Computed values

GGA-PBEsol gives Ta2Ag9Ni in P4/mmm, tetragonal (remark: doubtful) a largest spin moment on one atom of 0.839 μB.
r2SCAN+rVV10 predicts that C20H16Br2 in P-1, triclinic has a volume of 10 Å³ per atom. As measured, it has a volume of 10.60 Å³/atom (133 K, diffraction).
evGW@r2SCAN predicts that antipolar orthorhombic zirconium dioxide (+1.5% shear strain between [010] and [001]) has a calculated band gap of 5.7 eV. As measured, unstrained ZrO2 (phase not stated) has a band gap of 5.8 eV.
GGA-PBEsol gives La4PdO7 in C2/m, monoclinic (-4.5% uniaxial strain along [100], other dimensions held) a mean electron effective mass of 0.46 electron masses.